| Compound | Space group | System | observed | Theory | Remark | Result |
|---|---|---|---|---|---|---|
| Ti6Ta2Mo | P-3 | - | - | PET-OMat-S (machine-learned potential) | - | elastic constant C44 31.41 GPa; Poisson's ratio (Hill average) 0.371; longitudinal speed of sound in a polycrystal 4.708 km/s; transverse speed of sound in a polycrystal 2.131 km/s; elastic Debye temperature 277.3 K |
| BC8 elemental silicon | - | substitutional vanadium impurity, 1 in every 64 substituted | - | DFT (PBEsol) | doubtful | substitution energy 1.33 eV |
| Cs3BP2 | C2/c | - | - | DFT (PBEsol) | - | theoretical widest gap near the Fermi level 1.801 eV; theoretical gap between filled and empty levels 1.801 eV |
| ZrAuZn2 | Fm-3m | - | - | PET-OMAD-S (machine-learned potential) | without LO-TO splitting | highest zone-center phonon 218 cm-1 |
| HfTi2N3 | P4/nmm | neutral point defect V_N (next to 1 Hf and 5 Ti), vs. pure elements, 48 atoms/cell | - | PET-OMAD-S (machine-learned potential) | - | formation energy 2.85 eV |
| SnInS2Br | P21/m | - | - | r2SCAN+rVV10 | - | lattice constant a 6.379 Å; lattice constant b 5.485 Å; lattice constant c 7.966 Å; density 4.525 g/cm³; mean distance to the nearest neighbour 2.518 Å; β of the conventional cell 96.22 ° |
| dititanium nitride (Ti2N) | P-3m1 | neutral point defect Ti_i, N-rich environment, 27 atoms per supercell | - | DFT (PBEsol) | - | formation energy 6.87 eV |
| Y3IrO7 | C222_1 | - | - | mBEEF | not the ground state | density of states within about 0.4 eV of the Fermi level 0.223 states/eV per atom; spin polarisation near the Fermi level -40.05 %; largest spin moment on one atom 1.204 μB |
| MgIr2O6 | P4_2/mnm | (0 0 1) surface plane, 4.6-Å-thick slab | - | r2SCAN meta-GGA | - | mean distance to the nearest neighbour 1.836 Å; distance between the film's outermost nuclei 3.946 Å; shortest distance between two atoms 1.762 Å |
| Cu3AsS4 | P-43m | point defect Si_S, 1 in every 16 substituted | - | r2SCAN meta-GGA | doubtful: the average over energy may be far from the value at the Fermi level itself, and can even change the other way | density of states within about 0.4 eV of the Fermi level 0.364 states/eV per atom |
| Cu5Al4 | I4/mmm | (1 1 0) surface plane, 5.6-Å-thick slab | - | HSE06 hybrid DFT | doubtful: it includes the strain energy of another functional's geometry | surface energy 1.40 J/m2 |
| LiMgCl2Br | P2_1/m | (0 1 0) surface plane, 9.4-Å-thick slab | - | HSE06 hybrid DFT | - | electron affinity 1.98 eV |
| Co2WSi2 | I4/mmm | - | - | DFT (PBEsol) | - | lowest optical phonon at the zone centre (negative if imaginary) 103.2 cm⁻¹ |
| Ba3Au | R-3m | (11-20) surface plane, 9.2-Å-thick slab | - | r2SCAN meta-GGA | - | mean distance to the nearest neighbour 3.532 Å; distance between the film's outermost nuclei 7.014 Å; shortest distance between two atoms 3.208 Å |
| wolframite indium orthoniobate | - | - | - | PBEsol+DMFT | - | largest lasting moment of a d shell in the paramagnet 0.033 μB; largest instantaneous moment of a d shell 1.355 μB |
| LiZrCoGe | F-43m | - | - | r2SCANh | - | theoretical widest gap near the Fermi level 1.796 eV; theoretical gap between filled and empty levels 1.796 eV |
| Zr3TiO8 | Cmmm | (0 1 0) surface plane, 10.2-Å-thick slab | - | SG4 | doubtful: it includes the strain energy of another functional's geometry | surface energy 0.95 J/m2 |
| Ga2TeSe | P6_3mc | isolated sheet, 1-layer | GaTe0.5Se0.5 (alloy, monoclinic, C2/m): band gap 1.8 eV (nanostructure, photoluminescence) | rev-vdW-DF2 | - | theoretical smallest direct gap 1.159 eV |
| Ba2InTe4 | P2_1/m | point defect Y_Ba (11-fold site), 1 in every 8 substituted | - | r2SCAN meta-GGA | doubtful: the cells may differ in a second way, such as a distortion that only some of them made, so their differences needn't come from the stated change | substitution energy 1.22 eV |
| Mg3Ag2Ga9 | C2/m | - | - | MACE-MPA-0 (machine-learned potential) | - | formation energy -0.09 eV/atom |
| CaTl2HgF6 | P1 | neutral point defect V_Tl (6-fold site), 30 atoms/cell | - | HSE06 hybrid DFT | - | mean outward shift of the defect site's first shell of neighbours 0.429 Å; largest shift of a host atom 0.691 Å |
| CaZr3N4 | P6_3/mmc | point defect Hf_Zr (site 2 of 2), 1 in every 18 substituted | - | r2SCAN meta-GGA | doubtful | substitution energy -0.09 eV |
| zinc telluride (ZnTe) | Pmmn | point defect Ga_Zn (site 1 of 2), 1 in every 12 substituted | - | PBEsol+D3(BJ) | doubtful: it includes the strain energy of another functional's geometry | substitution energy 0.45 eV |
| MnSbSe2Br | Pnma | - | - | HSE06 hybrid DFT | not the ground state | magnetic moment 1.00 μB/atom |